ordered Sn$_{0.5}$Ge$_{0.5}$S$_{0.25}$Se$_{0.75}$ (Pm, monoclinic), (2,2) superlattice; LDA; cell volume per atom: 23 Å3/atom
ordered Hf$_{0.5}$Ti$_{0.5}$GeSi (F222, orthorhombic), (1,1) superlattice; WC; DOS within ~0.4 eV of E$_F$: 0.356 states/eV per atom
intermetallic NbMoNi$_6$ (P2$_1$/m, monoclinic), (2,2) superlattice; PBE; mean Nb–neighbor distance (12 nearest neighbors): 2.600 angstrom; mean Mo–neighbor distance (12 nearest neighbors): 2.571 angstrom
ordered TaGe$_{0.25}$Si$_{1.75}$ (Imm2, orthorhombic); SevenNet-l3i5 (machine-learned potential); isotropic shear modulus μ (Hill approximation): 86.61 GPa; VRH Young's modulus: 231.9 GPa; highest Γ-point phonon frequency of the simulation cell: 422.6 cm^-1; polycrystalline Poisson's ratio ν (Hill average): 0.339; longitudinal sound velocity v$_l$ (polycrystalline): 6.160 km s⁻¹; speed of sound (shear waves, polycrystal): 3.044 km s⁻¹
cubic BaSnO3 (Pm-3m); MACE-MPA-0 (machine-learned potential); cell volume per atom: 15 Å3/atom [lab value: volume = 13.87 Å³/atom (diffraction)]
heazlewoodite (nickel subsulfide); PET-OMat-S (machine-learned potential); cell volume per atom: 13 Å3/atom [lab value: volume = 13.60 Å³/atom (diffraction)]
HfSeTe, two-dimensional crystal, 2L, parallel, top-layer Te over bottom-layer Se; PBE+D3(BJ); work function Φ: 4.8 eV
Ti2PdPtGeSi (P-4m2), 2 + 2 superlattice; revTPSS; hole effective mass m$_h$* harmonically averaged over directions: 0.803 m0
VTeSe, two-dimensional crystal, 180°-twisted bilayer with Se in the hollow position; PBE+D3(BJ); magnetic moment per atom: 0.3 μB/atom
Fe2Co3Ni3 (P-4m2); PBE; ΔE$_f$: 0.0 eV per atom
Li2SrTaNbO7 (P4/mmm), 2 + 2 superlattice; AM05; calculated VBM–CBM gap: 1.5 eV
ordered Al$_{0.5}$Ga$_{0.5}$N (P3m1, trigonal), (4,4) superlattice; PET-MAD-S 1.6 (machine-learned potential); cell volume per atom: 11 Å3/atom
cadmium bromide, two-dimensional crystal, bilayer, 180° twist, Br above subsurface Br; PBE+D3; IP: 7.2 eV
ordered Sn$_{0.25}$Si$_{0.25}$Ge$_{0.5}$ (P$\bar{4}$m2, tetragonal); PET-MAD-S 1.6 (machine-learned potential); ΔE$_f$: 0.1 eV per atom
WSTe, sheet; optB86b-vdW; calculated minimum direct band gap: 1.568 eV
intermetallic HfZnCd (Imma, orthorhombic), (1,1) superlattice; PBE (remark: doubtful: it includes the strain energy of another functional's geometry); ΔE$_f$: 0.0 eV per atom
AgPb (P4/nmm), 2 + 2 superlattice; PBEsol; ΔE$_f$: 0.1 eV per atom
ordered Na$_{0.5}$Li$_{0.5}$BiTe$_2$ (I$\bar{4}$m2, tetragonal), (1,1) superlattice; PET-OMat-S (machine-learned potential); highest Γ-point phonon frequency of the simulation cell: 160.6 cm^-1
α-tungsten; r2SCAN+D3(BJ)-ATM; cell volume per atom: 16 Å3/atom [lab value: volume = 15.85 Å³/atom (diffraction)]
titanium diselenide, two-dimensional crystal, 2L, θ = 0°, Se aligned over a deeper Se atom; PBE+D3(BJ); work function Φ: 5.3 eV
RuPtNi$_2$Si$_4$ (ruthenium platinum nickel silicide) (Pm, monoclinic), (1,1) superlattice; PBE; cell volume per atom: 13 Å3/atom
intermetallic Co$_2$AgZn (C2/m, monoclinic); WC; DOS within ~0.4 eV of E$_F$: 1.008 states/eV per atom; spin polarization near the Fermi level: -59.66 %; maximum local spin moment: 1.481 μ_B
Al2Ga2P2AsSb (Cm), 2 + 2 superlattice; PBEsol; ΔE$_f$: -0.3 eV per atom
ordered MgS$_{0.5}$Te$_{0.5}$ (R3m, rhombohedral); PBEsol; cell volume per atom: 28 Å3/atom
CoAg (P-6m2); PBE+D2; cell volume per atom: 14 Å3/atom
Al$_2$Ni$_2$RuCuTi$_2$ (P4mm, tetragonal), (2,2) superlattice; PBE; calculated VBM–CBM gap: 0.0 eV
delta-hafnium nitride; PET-MAD-S 1.6 (machine-learned potential); cell volume per atom: 12 Å3/atom [lab value: volume = 11.53 Å³/atom (diffraction)]
Hf2N2IBr, sheet; AM05 (remark: doubtful); IP: 5.2 eV
PtSe2, sheet, two layers, parallel, Se over Pt; HSE06; electron affinity: 4.4 eV
BaPbTi$_2$O$_6$ (barium lead titanium oxide) (Pmc2$_1$, orthorhombic), (2,2) superlattice; PBEsol; mean Pb–neighbor distance (12 nearest neighbors): 2.819 angstrom
SnCsClBr$_2$ (Pmmm, orthorhombic); r²SCAN (remark: doubtful: it includes the strain energy of another functional's geometry); ΔE$_f$: -1.5 eV per atom
BiSnSbS$_4$, two-dimensional crystal; LDA (remark: doubtful); electron affinity: 5.5 eV